## Cd2ZnTe3 (space group I-4m2), (001)-plane biaxial strain: -2%
PW91 results
mean atomic volume: 34.0 Å³ per atom

## Ge5SiN8 (space group F-43m), +4.5% uniaxial strain along [111], other dimensions held
DFT-PBEsol results
theoretical band gap Eg: 1.56 eV

## PbSrTi2O6 (space group Fm-3m)
DFT-PBEsol results
mean atomic volume: 11.9 Å³ per atom

## MoC2 (space group P6222)
DFT (LDA) results
formation energy: 1.25 eV/atom

## Mg2CdZn3O6 (space group Pmmm), +1.6% biaxial strain in the (001) plane, other dimensions held
DFT-r2SCAN results
avg. NN distance rNN: 2.137 Å
smallest first-neighbour distance of oxygen: 2.097 Å
maximum first-shell O–neighbour separation r_max: 2.319 Å

## GeC3O8 (space group C2), +1.5% biaxial strain in the (001) plane
DFT (LDA) results
effective mass of electrons: 0.90 mₑ

## Hf5CN4 (space group R-3m)
PET-OMAD-S (machine-learned potential) results
remark: without LO-TO splitting
ω_max(Γ): 632 cm^-1

## normal spinel zinc orthostannate
DFT-PBEsol results
theoretical direct band gap: 0.315 eV

## PbCNi3 (space group Pm-3m), keeping the MgCNi3 lattice
DFT-r2SCAN results
net magnetic moment μ: 0.00 μB per atom

## titania (space group P6222)
Buckingham (force field) results
mean atomic volume: 21.4 Å³ per atom
measured: TiO2 (P42/mnm): volume 10.38 Å³/atom (diffraction)

## Au2CuSn3 (space group Cm), (010)-plane biaxial strain: -1%
DFT-r2SCAN results
mean atomic volume: 21.4 Å³ per atom

## CSi2 (space group P-3m1), +1.5% uniaxial strain along [11-20]
GFN1-xTB (tight binding) results
mean atomic volume: 14.6 Å³ per atom

## InSb3S6 (space group R3m), shear strain of +4.5% between the [11-20] and [1-100] directions
PBE+D3(BJ) results
hole conductivity effective mass (directional harmonic mean): 0.754 mₑ
strain energy per atom: 4.042 meV atom⁻¹
shear stress: 1.219 GPa

## In2GaAlO6 (space group P-6m2), uniaxial [0001] strain of +2.4%
optB88-vdW results
hole conductivity effective mass (directional harmonic mean): 2.005 mₑ

## MoCo3GeSi3 (space group R3)
DFT (LDA) results
mean density of states in a window of roughly ±0.2 eV centred on EF: 0.724 states/eV per atom

## SiGeC4P8 (space group P-43m)
PET-OMAD-S (machine-learned potential) results
lowest zone-center optical phonon frequency (negative if imaginary): -217.1 cm^-1

## AgLiTa2O6 (space group Cmmm), P = 6 GPa
DFT-PBE results
effective mass of electrons: 0.41 mₑ

## TaNbRu6 (space group P4/mmm), (001)-plane biaxial strain: -0.8%
DFT (LDA) results
mean atomic volume: 13.9 Å³ per atom

## Mg4GeSiO8 (space group P3m1)
rigid-ion Morse (force field) results
mean atomic volume: 11.1 Å³ per atom

## MoReS2Te2 (space group P-6m2)
DFT-PBEsol results
remark: doubtful: it includes the strain energy of another functional's geometry
formation energy: -0.35 eV/atom

## CaMg2Sb2 (space group P-3m1), (0001)-plane biaxial strain: +0.75%
DFT (LDA) results
theoretical direct band gap: 1.158 eV

## In2GaAsSb2 (space group P3m1), P = 4.5 GPa
DFT-PBE results
remark: without LO-TO splitting
ω_max(Γ): 223 cm^-1

## Ba3Fe2Mn3O12 (space group P-62m)
PBE+U results
net magnetic moment μ: 0.95 μB per atom

## RbNaH2O2 (space group Pm)
SevenNet-0 (machine-learned potential) results
lowest zone-center optical phonon frequency (negative if imaginary): 71.16 cm^-1